First-principles data

| compound | space group | case | observed | functional | remark | result |
|---|---|---|---|---|---|---|
| Mn2GeI6 | P-31m | sheet, 2 layers | - | DFT (LDA) | not the ground state | electron affinity (EA) 3.91 eV |
| Mg₄CdZnSe₆ | P2/m | - | - | DFT-r2SCAN | - | unit cell dimension a 6.731 Å; b lattice parameter 3.883 Å; unit cell dimension c 9.494 Å |
| RuBr₃ | P6₃/mcm | neutral Cuᵢ, 24-atom cell | - | DFT-r2SCAN | - | electronic density of states near the Fermi level (within about 0.4 eV) 0.623 states/eV per atom |
| RuNi₄(110) surface | I4/m | 7.9 Å film | - | DFT-HSE06 | - | electron work function 4.63 eV |
| 1T-CoSe₂ | - | free-standing 2D crystal, 3 layers | - | r²SCAN+rVV10 | - | electronic density of states near the Fermi level (within about 0.2 eV) 0.603 states/eV per atom |
| BaTi₂HfO₆ | Pmn2₁ | Y_Ba, 1 in 4 | - | r²SCAN+D3(BJ)-ATM | - | M_tot per cell 9 μB; largest local spin magnetic moment μ_spin 0.815 μB |
| MgC₂ | P4₂/mnm | Mo_Mg, 1 in 16 | - | DFT-HSE06 | - | calculated occupied-unoccupied gap 1.574 eV; M_tot per cell 2 μB; largest local spin magnetic moment μ_spin 1.610 μB |
| Pd₂Au₂Cu(110) surface | C2/m | 10.6 Å film | - | DFT-r2SCAN | - | electron work function 4.85 eV |
| scheelite-type BaWO4 | I41/a | Fe substituting for W, 1 in 4 | - | vdW-DF2 | - | M_tot per cell 2.001 μB; largest local spin magnetic moment μ_spin 1.208 μB |
| YAlC(110) surface | Cmcm | 9.7 Å film | - | DFT-HSE06 | - | electron work function 3.16 eV |
| Rb2ZrCl4Br2 | I4/m | - | Rb2ZrCl4Br2 (alloy, Fm-3m): optical gap 3.78 eV (optical band gap) | DFT-HSE06 | - | calculated band-gap energy 4.59 eV |
| PdAuSn₆Sb₂(100) surface | C2 | 5.8 Å film | - | DFT-HSE06 | - | calculated band-gap energy 0.00 eV |
| Ca₂Cu₃AlGe₄ | P-4m2 | neutral Nᵢ, 30-atom cell, from the pure elements | - | DFT-PBEsol | - | formation enthalpy 1.04 eV |
| SrCa2Te3 | Immm | (001) surface, 13.6 Å film | - | DFT-r2SCAN | - | E_vac − E_VBM 4.61 eV |
| Ti₃Pd₃Ge₂Si | P-62m | - | - | r²SCAN+D3(BJ)+SOC | doubtful: it includes the strain energy of another functional's geometry | heat of formation -0.79 eV/atom |
| Sn2GeSiO8 | P2/m | - | - | DFT-PBEsol | - | ε(0) 14.0 |